1. sodium vanadium fluoride NaV2F6 (P-31c, #163): r2SCAN+U atomic volume 12.0 A^3/atom
2. Ca5IrHg2 (Fmmm): r2SCAN atomic volume 28.7 A^3/atom
3. Sr3Ni intermetallic (Pnma, #62): r2SCAN atomic volume 42.2 A^3/atom
4. Berthollet's salt phase I: PBE atomic volume 18.9 A^3/atom; vs measured: volume 17.05 Å³/atom (diffraction)